YZn5 (P6/mmm): calculated and measured properties

Lattice constant c
- calculated, DFT (r2SCAN): 4.131 Å
- calculated, DFT (PBEsol): 4.117 Å
- calculated, DFT (PBE): 4.203 Å
- experiment: 4.382 Å (diffraction)

Volume
- calculated, rSCAN: 16.42 Å³/atom
- calculated, AM05: 16.05 Å³/atom
- calculated, r²SCAN+SOC: 16.54 Å³/atom
- calculated, SevenNet-l3i5 (machine-learned potential): 17.22 Å³/atom
- calculated, hybrid DFT (HSE06): 17.19 Å³/atom
- calculated, WC: 16.09 Å³/atom
- calculated, DFT (r2SCAN): 16.55 Å³/atom
- calculated, r²SCAN+rVV10: 16.32 Å³/atom
- calculated, DFT (LDA): 15.47 Å³/atom
- calculated, DFT (PBEsol): 16.22 Å³/atom
- calculated, TM: 16.27 Å³/atom
- calculated, MACE-MPA-0 (machine-learned potential): 16.98 Å³/atom
- calculated, DFT (PBE): 17.09 Å³/atom
- calculated, PET-OMAD-S (machine-learned potential): 16.23 Å³/atom
- experiment: 17.00 Å³/atom (diffraction)

Lattice constant a
- calculated, DFT (PBE): 5.318 Å
- calculated, DFT (PBEsol): 5.215 Å
- calculated, DFT (r2SCAN): 5.268 Å
- experiment: 5.185 Å (diffraction)